Calculated properties

Q: What does HSE06+D3 give for tetrafluoroethylene (C2F4) (space group P2_1/c)?
A: The calculated band gap is 6.48 eV.

Task: estimate the PBEsol result for CsRbSn2O3 (space group R-3m) ((10-10) in-plane biaxial strain of -2.4%) (remark: without LO-TO splitting).
Answer: highest zone-center phonon 684 cm⁻¹

Task: estimate the HSE06 result for Co2TaSi2 (space group I4/mmm) (remark: without LO-TO splitting).
Answer: highest zone-center phonon 578 cm⁻¹

Task: estimate the LDA result for MgCdSi2P4 (space group I-4) (+2.4% biaxial strain in the (001) plane, other dimensions held).
Answer: energy relative to the unstrained cell 13.24 meV/atom and mean in-plane stress, positive in tension 4.053 GPa

Task: estimate the PBEsol result for Al2AsSb (space group I-42d).
Answer: bulk modulus 62 GPa

Q: What does r2SCAN+rVV10 give for Fe8Co2InSn (space group I4/mmm)?
A: The density of states within about 0.4 eV of the Fermi level is 0.642 states/eV per atom, the spin polarisation near the Fermi level is -52.77 % and the largest spin moment on one atom is 2.938 μB.

Q: What does PET-MAD-S 1.6 (machine-learned potential) give for NaSrAlH6 (space group F-43m) ([001]–[110] shear strain: +1.5%)?
A: The energy relative to the unstrained cell is 0.173 meV/atom and the shear stress is 0.405 GPa.

Q: What does rev-vdW-DF2 give for Cs3Rb2LiSb2 (space group R-3m)?
A: The volume is 44.3 Å³ per atom.

Task: estimate the AM05 result for Y2S2Se (space group Immm).
Answer: calculated smallest direct gap 2.154 eV

Q: What does PET-OMat-S (machine-learned potential) give for Hf2CSb (space group R-3m)?
A: The formation energy is -0.72 eV per atom.

Task: estimate the r2SCAN result for Ca2Au3Ga (space group Cm).
Answer: phonon-limited resistivity at 300 K 31.3 μΩ cm

Q: What does PBEsol give for V6CN2 (space group P312)?
A: The phonon-limited resistivity at 300 K is 28.4 μΩ cm.

Q: What does HSE06 give for NaIn2BiI6 (space group R3)?
A: The formation energy is -0.75 eV per atom.

Q: What does PBEsol give for K3RbGe2As4 (space group Cm)?
A: The volume is 30.9 Å³ per atom.

Task: estimate the r2SCAN result for Cu2Al2S3O (space group Pm).
Answer: highest zone-centre vibration of the computed cell 550.5 cm⁻¹

Q: What does HSE06 give for Hf2MoIn (space group P4/mmm) (under an applied pressure of 6 GPa)?
A: The lowest optical phonon at the zone centre (negative if imaginary) is 93.61 cm⁻¹.

Q: What does MACE-MPA-0 (machine-learned potential) give for Ca2PdO4 (space group Cmmm)?
A: The lowest optical phonon at the zone centre (negative if imaginary) is 123.4 cm⁻¹.

Task: estimate the LDA result for rhombohedral antimony (remark: without LO-TO splitting).
Answer: highest zone-center phonon 149 cm⁻¹
When it is measured, the highest zone-centre phonon is 149.2 cm⁻¹ (rhombohedral beta-phase (grey arsenic type), Raman spectroscopy).

Q: What does WC give for Ni2CuAl (space group P4/mmm)?
A: The formation energy is -0.41 eV per atom.
When Ni2CuAl (alloy, Pm-3m) is measured, the formation enthalpy is -155.6 kJ/mol (high-temperature direct reaction calorimetry).

Task: estimate the HSE06 result for ScNbMoGa (space group Cmm2).
Answer: calculated band gap 0.00 eV

Q: What does r2SCAN+SOC give for SrAu2Al (space group R-3m)?
A: The calculated band gap is 0.00 eV.

Task: estimate the r2SCAN+D3(BJ)-ATM result for CaO2 (space group Pna21) (-1% biaxial strain in the (001) plane) (remark: without LO-TO splitting).
Answer: highest zone-center phonon 894 cm⁻¹

Q: What does HSE06+D3(BJ) give for WTiSe3Te (space group P3m1)?
A: The density of states within about 0.4 eV of the Fermi level is 0.250 states/eV per atom.

Task: estimate the LDA result for MgHgZn2S4 (space group R3m) (-2.4% biaxial strain in the (0001) plane).
Answer: volume 20.4 Å³ per atom

Task: estimate the M06-SX result for Be2SnSiP4 (space group I-4) ((001) in-plane biaxial strain of +3%).
Answer: calculated band gap 1.84 eV

Q: What does r2SCAN+D3(BJ) give for Hf3S2SeTe3 (space group R3) ((0001) in-plane biaxial strain of -1%)?
A: The lattice constant a is 6.548 Å, the lattice constant c is 19.40 Å, the density is 7.341 g/cm³, the mean distance to the nearest neighbour is 2.658 Å, the shortest distance from Hf to its first shell of neighbours is 2.532 Å and the longest distance from Hf to its first shell of neighbours is 2.883 Å.

Task: estimate the MN15-L result for WPd3 (space group I4/mmm) (under an applied pressure of 2.5 GPa).
Answer: density of states within about 0.2 eV of the Fermi level 0.635 states/eV per atom and mean Fermi velocity 4.164 10⁵ m/s

Task: estimate the LDA result for Sc2O2Te (space group P-3m1).
Answer: formation energy -3.00 eV per atom

Task: estimate the PBEsol result for YInSe2S (space group Cc).
Answer: formation energy -1.19 eV per atom

Task: estimate the TASK result for Al4GeO8 (space group C2/m) (ε_[100] = +1%, uniaxial).
Answer: calculated band gap 6.09 eV

Task: estimate the N12 result for Bi2VSbO8 (space group I-4) (remark: doubtful: it includes the strain energy of another functional's geometry).
Answer: formation energy -1.63 eV per atom

Task: estimate the PET-MAD-S 1.6 (machine-learned potential) result for rock-salt scandium monosulfide (ε_[001] = -2.25%, uniaxial).
Answer: lowest optical phonon at the zone centre (negative if imaginary) 316.1 cm⁻¹